{"formula": "ordered Hf0.25Ti0.75", "sg": "P4/mmm, No. 123", "case": "under +4.5% shear between [110] and [001]", "xc": "DFT-PBE", "remark": "without LO-TO splitting", "highest-frequency Γ mode without LO–TO splitting [1/cm]": 220}
{"formula": "ordered Sn0.1Ge0.7Si0.2", "sg": "R3m, No. 160", "case": "biaxially strained by +2.25% in the (0001) plane, cell otherwise fixed", "xc": "vdW-DF", "remark": "doubtful", "average DOS within approximately ±0.2 eV of the Fermi level [states/eV per atom]": 0.034}
{"formula": "BN", "sg": "P-6m2, No. 187", "case": "+1.6% equibiaxial strain in (0001)", "xc": "rev-vdW-DF2", "a-axis length [Å]": 2.551, "lattice constant c [Å]": 6.481, "volumetric mass density [g cm⁻³]": 2.257, "average nearest-neighbor distance ⟨d_NN⟩ [Å]": 1.473, "shortest center-to-vertex distance in the N coordination polyhedron [Å]": 1.473, "maximum first-shell bond length around nitrogen [Å]": 1.473, "expt.": "unstrained BN (phase not stated): density 2.25 g/cm³ (300 K); unstrained BN (α-BN, graphite type, P-6m2): a = 2.504, c = 6.674 Å"}
{"formula": "Ge2PbSe3", "sg": "Immm, No. 71", "xc": "DFT (LDA)", "remark": "doubtful: it includes the strain energy of another functional's geometry", "E_f [eV/atom]": -0.34}
{"formula": "MgZn5O6", "sg": "Cm", "case": "+0.8% biaxial strain in the (001) plane", "xc": "DFT-PBE", "a-axis length [Å]": 12.09, "unit-cell parameter b [Å]": 3.320, "lattice constant c [Å]": 7.699, "volumetric mass density [g cm⁻³]": 4.970, "average nearest-neighbor distance ⟨d_NN⟩ [Å]": 2.002, "shortest center-to-vertex distance in the O coordination polyhedron [Å]": 1.987}
{"formula": "ordered Al1.75Ga0.25NP", "sg": "Pm, No. 6", "case": "pressurized to 2 GPa", "xc": "DFT-PBEsol", "mean atomic volume [Å³/atom]": 14.7}
{"formula": "TaW6", "sg": "C2/m", "case": "-3.6% biaxial strain in the (001) plane, other dimensions held", "xc": "CHGNet 0.3.0 (machine-learned potential)", "E(ε) − E(0) [meV atom⁻¹]": 88.87, "average of the two in-plane principal stresses (tension taken as positive) [GPa]": -27.19}
{"formula": "rocksalt CZr", "sg": "Fm-3m, No. 225", "case": "+0.8% equibiaxial strain in (110)", "xc": "PET-MAD-S 1.6 (machine-learned potential)", "E(ε) − E(0) [meV atom⁻¹]": 2.372, "average of the two in-plane principal stresses (tension taken as positive) [GPa]": 3.598}
{"formula": "PbSb2Si", "sg": "R3m, No. 160", "case": "pressurized to 2 GPa", "xc": "r2SCAN+rVV10", "average DOS within approximately ±0.2 eV of the Fermi level [states/eV per atom]": 0.356}
{"formula": "Li2NbBiO6", "sg": "R-3", "case": "+1.5% biaxial strain in the (0001) plane", "xc": "DFT-PBE", "calculated lowest direct band-gap energy E_dir [eV]": 1.445}
{"formula": "RuBi2FeO6", "sg": "R3", "xc": "DFT-PBEsol", "net magnetization [μ_B/atom]": 0.39}
{"formula": "NbRu2Al", "sg": "Fm-3m", "case": "at 4.5 GPa", "xc": "DFT-PBEsol", "mean atomic volume [Å³/atom]": 14.1, "expt.": "NbRu2Al (Fm-3m) at ambient pressure: volume 14.43 Å³/atom (diffraction)"}